Calculated properties

Crystal  Space group  Functional  r2SCAN superconducting critical temperature from the anisotropic Eliashberg equations [K]  measured
CaYHg2  Fm-3m, #225  anisotropic Eliashberg theory in r2SCAN  0.2  -
CaPdGeSi2  I4mm, #107  anisotropic Eliashberg theory in r2SCAN  4.3  -
LiRh3H8  Pm-3m, #221  anisotropic Eliashberg theory in r2SCAN  29.2  -
hexagonal niobium diboride  -  anisotropic Eliashberg theory in r2SCAN  13.1  superconducting temperature = 5.2 K (conflicting reports)
B2 ZrRu  Pm-3m, #221  anisotropic Eliashberg theory in r2SCAN  0.0  -
ThRh2Ge2  P4/nmm, #129  anisotropic Eliashberg theory in r2SCAN  3.9  -
BaCd2Ge2  I4/mmm, #139  anisotropic Eliashberg theory in r2SCAN  0.3  -
ThTc2Si2  I4/mmm, #139  anisotropic Eliashberg theory in r2SCAN  5.1  -
ErTa4C5  R-3m  anisotropic Eliashberg theory in r2SCAN  10.0  -
ZrTiAs  I4/mmm, #139  anisotropic Eliashberg theory in r2SCAN  0.0  -
Ba2Cd  I4/mmm  anisotropic Eliashberg theory in r2SCAN  0.2  -
ZrTiNb4  P-3m1, #164  anisotropic Eliashberg theory in r2SCAN  14.2  -
Pd2AgH2  I4/mmm, #139  anisotropic Eliashberg theory in r2SCAN  0.0  -
Sc4Se3S  R-3m, #166  anisotropic Eliashberg theory in r2SCAN  3.4  -
CdI2-type rhodium ditelluride  -  anisotropic Eliashberg theory in r2SCAN  4.1  RhTe2 (pyrite type, Pa-3): superconducting temperature = 1.51 K (low-temperature modification)
Li2RhIn  F-43m  anisotropic Eliashberg theory in r2SCAN  0.0  -
LaIrGe  I4_1md, #109  anisotropic Eliashberg theory in r2SCAN  0.1  superconducting temperature = 1.64 K (tI12 (LaPtSi))
La6PbBi  Fm-3m, #225  anisotropic Eliashberg theory in r2SCAN  7.6  -
PtCuAl2  Fm-3m  anisotropic Eliashberg theory in r2SCAN  0.4  -
CaSiH  Cmcm  anisotropic Eliashberg theory in r2SCAN  2.7  -
Na2PdH5  P4/mmm, #123  anisotropic Eliashberg theory in r2SCAN  0.6  -
RuIrB4  Pmm2, #25  anisotropic Eliashberg theory in r2SCAN  23.5  -
Th2Re3Al  P6_3/mmc, #194  anisotropic Eliashberg theory in r2SCAN  2.8  -
ScAg2  I4/mmm, #139  anisotropic Eliashberg theory in r2SCAN  0.0  -
InSb2O6  P-31m, #162  anisotropic Eliashberg theory in r2SCAN  25.4  -
TiFe  Pm-3m  anisotropic Eliashberg theory in r2SCAN  0.0  -
CoCuBe2  P4/mmm, #123  anisotropic Eliashberg theory in r2SCAN  0.0  -
AcRu2In2B  P4/mmm  anisotropic Eliashberg theory in r2SCAN  0.0  -
Ti2ZnAl  P4/mmm, #123  anisotropic Eliashberg theory in r2SCAN  0.7  -
La10Dy2Al3Sn  Pm  anisotropic Eliashberg theory in r2SCAN  7.9  -
CaTi2N3  Immm, #71  anisotropic Eliashberg theory in r2SCAN  2.0  -
HgIn  R-3m, #166  anisotropic Eliashberg theory in r2SCAN  4.3  superconducting temperature = 3.81 K (by an induced-current method)